r²SCAN predicts that CaPd3Si2 (space group Imma) has a volume of 16.7 Å³ per atom.

r²SCAN predicts that YCd2 (space group P6/mmm) has a volume of 24.3 Å³ per atom. In the lab, YCd2 (P-3m1) shows a volume of 24.09 Å³/atom (diffraction).

r2SCAN+rVV10 predicts that orthorhombic potassium magnesium trichloride has a volume of 23.6 Å³ per atom.

GGA-PBE gives CaAu2 (space group Imma) a volume of 23.0 Å³ per atom. As measured, it has a volume of 21.88 Å³/atom (diffraction).

r2SCAN+U gives MnOsO4 (space group I4_1md) a volume of 10.6 Å³ per atom.

HSE predicts that K2ZnO2 (space group Ibam) has a volume of 16.9 Å³ per atom.

r²SCAN gives CuNiO2 (space group Cmcm) a volume of 9.6 Å³ per atom.

HSEsol predicts that K3Se2Cl (space group P-62m) has a volume of 33.8 Å³ per atom.

r²SCAN gives Y2HfWO8 (space group I-4) a volume of 12.4 Å³ per atom.

r²SCAN predicts that Mg3OsH6 (space group Cc) has a volume of 10.4 Å³ per atom.

r²SCAN gives NaPbTiOsO6 (space group Cm) a volume of 11.8 Å³ per atom.

r²SCAN gives GdNi5 (space group P6/mmm) a volume of 13.3 Å³ per atom. As measured, it has a volume of 13.76 Å³/atom (diffraction).